r2SCAN predicts that NaLi2H3 in Immm has a formation energy of -0.37 eV per atom.
PBEsol gives Hf2ReRh in Fm-3m a formation energy of -0.65 eV per atom.
rev-vdW-DF2 gives CsBiF4 in P21 a formation energy of -2.65 eV per atom.
optB86b-vdW gives TaS2 in R-3m a formation energy of -1.10 eV per atom. As measured, TaS2 (P63/mmc) has a formation enthalpy of -354 kJ/mol (powder, Kubaschewski's thermochemical tables).